- cuprite cuprous oxide: LDA (VWN) electron band mass 0.95 m_e; vs experiment: electron mass = 0.99 m_e (cuprite)
- MgZnSSe [P3m1], at 6 GPa: DFT-LDA electron band mass 0.18 m_e
- SrSe (strontium selenide) [Fm-3m, #225], at the lattice parameters of BaSe: GGA-PBE electron band mass 0.20 m_e
- I1 K3 O1 [Pm-3m, #221], at 6 GPa: r2SCAN meta-GGA electron band mass 0.44 m_e
- rock-salt calcium selenide, under uniaxial strain of +1.5% in the [001] direction: GLLB-SC (remark: doubtful) electron band mass 0.40 m_e
- zinc-blende gallium arsenide, at 2 GPa: GGA-PBE electron band mass 0.02 m_e; vs experiment: GaAs (zinc blende, F-43m) at ambient pressure: electron mass = 0.067 m_e (literature value)
- Br4 Li3 Na1 [Pm-3m, #221]: PBE+D3(BJ) electron band mass 0.33 m_e
- magnesite (magnesium carbonate), (0001)-plane biaxial strain: +1%, cell clamped out of plane: PBE+D4 electron band mass 1.13 m_e